According to HSE06, Li2HfF6 (P-31m, #162) (at 9 GPa) has a V/N of 9.9 Å³ per atom. Experiment gives Li2HfF6 (P-31m) at ambient pressure a volume of 11.06 Å³/atom (293 K, diffraction).